{"formula": "orthorhombic FeNi₃B₂ (110) surface", "sg": "Fmm2", "case": "3.6 Å film", "xc": "PBEsol", "remark": "not the ground state", "work function [eV]": 4.66}
{"formula": "zinc-blende GaP", "sg": "F-43m", "case": "(110) surface, 3.9 Å film", "xc": "PBE+D3(BJ)", "calculated bandgap energy [eV]": 1.83, "lab value": "GaP (F-43m): band gap = 2.24 eV (p-type)"}
{"formula": "CaF2-type nickel disilicide", "xc": "r²SCAN", "volume [Å^3/atom]": 13.0, "lab value": "volume = 13.17 Å³/atom (diffraction)"}
{"formula": "tetragonal In₂AlP₂As", "sg": "I4̄m2", "xc": "PET-OMat-S (machine-learned potential)", "highest Γ-point phonon frequency of the simulation cell [cm⁻¹]": 385.8}
{"formula": "antiperovskite Sc3AlC", "sg": "Pm-3m", "case": "neutral C vacancy, 40-atom cell", "xc": "vdW-DF-C09", "electronic density of states near the Fermi level (within about 0.4 eV) [states/eV per atom]": 0.377}
{"formula": "orthorhombic CsRbSiBrI₅ (010) surface", "sg": "Imm2", "case": "11.9 Å film", "xc": "MS2", "VBM depth below vacuum [eV]": 5.77}
{"formula": "trigonal hafnium(IV) telluride (HfTe₂)", "sg": "P3̄m1", "case": "neutral Te on the Hf site, 27-atom cell, Hf-rich", "xc": "PBE", "remark": "doubtful: it includes the strain energy of another functional's geometry", "formation energy E_f [eV]": 5.34}
{"formula": "BiSbSe2Te", "sg": "Cm", "xc": "mBJ", "calculated bandgap energy [eV]": 0.69, "lab value": "BiSbSe2Te (tetradymite solid solution, R-3m): band gap = 0.3 eV (77 K, scanning tunneling spectroscopy)"}
{"formula": "3C-carborundum (110) surface", "sg": "F4̄3m", "case": "9.2 Å film, hydrogen-capped", "xc": "r²SCAN", "remark": "doubtful: it includes the strain energy of another functional's geometry", "surface energy referenced to the bulk and molecular H₂ [J/m2]": -0.022}
{"formula": "KPd2O3", "sg": "R-3m", "case": "neutral K vacancy, 24-atom cell", "xc": "PBE", "remark": "doubtful: the moment doesn't fit the electron count, so bands are partly filled on this k-mesh", "total spin magnetic moment of the cell [μ_B]": 0.500, "maximum local spin moment [μ_B]": 0.070}
{"formula": "monoclinic ordered Ta₀.₅Nb₀.₅Al₃ (010) surface", "sg": "C2/m", "case": "7.7 Å film", "xc": "PBEsol", "mean NN distance [angstrom]": 2.686, "film thickness (nucleus to nucleus) [angstrom]": 5.780, "shortest interatomic distance [angstrom]": 2.654}
{"formula": "monoclinic ordered Mg₀.₁₂₅Zn₀.₈₇₅O", "sg": "Pm", "case": "Zn-site Cu (site 7 of 7), 14.3% Cu", "xc": "PBEsol0", "remark": "doubtful: the moment doesn't fit the electron count, so bands are partly filled on this k-mesh", "calculated max. energy gap near EF [eV]": 1.248, "calculated highest occupied to lowest unoccupied eigenvalue gap [eV]": 0.000, "total spin magnetic moment of the cell [μ_B]": 0.500, "maximum local spin moment [μ_B]": 0.284}
{"formula": "tetragonal yttrium tetraboride (YB₄)", "sg": "P4/mbm", "case": "neutral vacant B site (site 1 of 3), 40-atom cell", "xc": "PBE", "electronic density of states near the Fermi level (within about 0.4 eV) [states/eV per atom]": 0.176}
{"formula": "iridium (Ir)", "case": "(001) surface plane, 17.3 Å film", "xc": "PBE+rVV10L", "electronic density of states near the Fermi level (within about 0.2 eV) [states/eV per atom]": 0.949}
{"formula": "rhombohedral KYS₂", "sg": "R3̄m", "xc": "PBEsol", "static k value": 11.9}
{"formula": "triclinic In₂ScGaAl₄O₁₂", "sg": "P1", "xc": "SevenNet-0 (machine-learned potential)", "polycrystalline transverse sound velocity [km/s]": 2.645, "elastic-constant Debye temperature TD [K]": 394.4}
{"formula": "tetragonal ordered Hg₀.₂₅Zn₀.₇₅S", "sg": "P4̄m2", "case": "Hg-site Sb, under +1.2% of biaxial strain in the (001) plane (on the ordered crystal's own axes), 1 in 4", "xc": "HSE06", "remark": "doubtful: the moment doesn't fit the electron count, so bands are partly filled on this k-mesh", "calculated max. energy gap near EF [eV]": 1.690, "calculated highest occupied to lowest unoccupied eigenvalue gap [eV]": 0.000, "total spin magnetic moment of the cell [μ_B]": 0.750, "maximum local spin moment [μ_B]": 0.174}
{"formula": "monoclinic In₄Ga₂Se₃S₃", "sg": "Cm", "xc": "PBE+D3(BJ)", "mean bond length at the Ga site for 4-fold coordination [angstrom]": 2.500}
{"formula": "orthorhombic ditantalum pentoxide (Ta₂O₅)", "sg": "Cmmm", "xc": "HSE06@PBE", "calculated max. energy gap near EF [eV]": 3.978, "calculated highest occupied to lowest unoccupied eigenvalue gap [eV]": 3.978, "lab value": "Ta2O5 (phase not stated): band gap = 4.0 eV (approximate)"}
{"formula": "indium monophosphide (InP)", "case": "(110) surface plane, 8.4 Å film", "xc": "HSE06@PBE", "electron affinity (EA) [eV]": 3.78, "lab value": "electron affinity = 4.4 eV ((110) face, derived from the photoelectric threshold)"}
{"formula": "monoclinic NbWS₂Se₂", "sg": "Pm", "xc": "r2SCAN+rVV10", "formation energy from the elements [eV/atom]": -0.94}
{"formula": "cubic palladium monosilicide (PdSi)", "sg": "P2₁3", "xc": "PET-OMAD-S (machine-learned potential)", "volume [Å^3/atom]": 13.9, "lab value": "PdSi (Pnma): volume = 14.65 Å³/atom (diffraction)"}
{"formula": "orthorhombic MgCdZnO₃ (100) surface", "sg": "Imm2", "case": "5.0 Å film", "xc": "PBEsol", "calculated minimum direct band gap [eV]": 1.146}
{"formula": "rhombohedral yttrium monoaluminate (YAlO₃)", "sg": "R3̄c", "case": "O-site N, 16.7% N", "xc": "TPSS", "total spin magnetic moment of the cell [μ_B]": 1, "maximum local spin moment [μ_B]": 0.497}
{"formula": "NiCo2S4", "sg": "I41/amd", "case": "neutral Co interstitial, 28-atom cell", "xc": "PBEsol", "electronic density of states near the Fermi level (within about 0.4 eV) [states/eV per atom]": 0.462}
{"formula": "orthorhombic HfZrTi₂O₈", "sg": "Imm2", "xc": "PBEsol", "mean bond length at the Zr site for 6-fold coordination [angstrom]": 2.082}
{"formula": "rhombohedral InScZnO₄ (112̄0) surface", "sg": "R3m", "case": "5.1 Å film", "xc": "PW91", "calculated bandgap energy [eV]": 1.83}
{"formula": "tetragonal Cs₂PdI₆ (100) surface", "sg": "I4/mmm", "case": "4.6 Å film", "xc": "PBE", "electron affinity (EA) [eV]": 4.78}
{"formula": "NbAsP", "sg": "C2/m", "case": "(100) surface, 16.1 Å film", "xc": "PBEsol", "remark": "doubtful: it includes the strain energy of another functional's geometry", "E_surf [J/m2]": 1.70}
{"formula": "rhombohedral ordered Cd₀.₄Zn₀.₆S (112̄0) surface", "sg": "R3m", "case": "4.0 Å film", "xc": "rev-vdW-DF2", "calculated minimum direct band gap [eV]": 2.385}
{"formula": "tetragonal GeS2", "sg": "I-42d", "case": "(110) surface, 7.9 Å film", "xc": "HSE06@PBE", "calculated bandgap energy [eV]": 3.03, "lab value": "bulk GeS2 (phase not stated): band gap = 3.4 eV"}
{"formula": "trigonal WVS₂Se₂", "sg": "P3m1", "case": "neutral interstitial O, 24-atom cell", "xc": "r2SCAN+rVV10", "remark": "doubtful", "electronic density of states near the Fermi level (within about 0.4 eV) [states/eV per atom]": 0.183, "spin polarization near the Fermi level [%]": -35.16}